Volume, by material and method

### NaLi2BP2O8 (P-1)
| source | value | notes |
|---|---|---|
| r²SCAN | 10.48 Å³/atom | calculated |
| r2SCAN+rVV10 | 10.32 Å³/atom | calculated |
| measured | 10.50 Å³/atom | 293 K, diffraction |

### C15H8OCl4 (P1)
| source | value | notes |
|---|---|---|
| r2SCAN+rVV10 | 11.87 Å³/atom | calculated |
| measured | 12.71 Å³/atom | 296 K, diffraction |

### Fe2P2O7·2H2O (P21/c)
| source | value | notes |
|---|---|---|
| r2SCAN+U | 9.9 Å³/atom | calculated |
| measured | 9.85 Å³/atom | 297 K, diffraction |

### CuC5N2H5I (P-1)
| source | value | notes |
|---|---|---|
| r2SCAN+rVV10 | 11.7 Å³/atom | calculated |
| measured | 12.04 Å³/atom | 200 K, diffraction |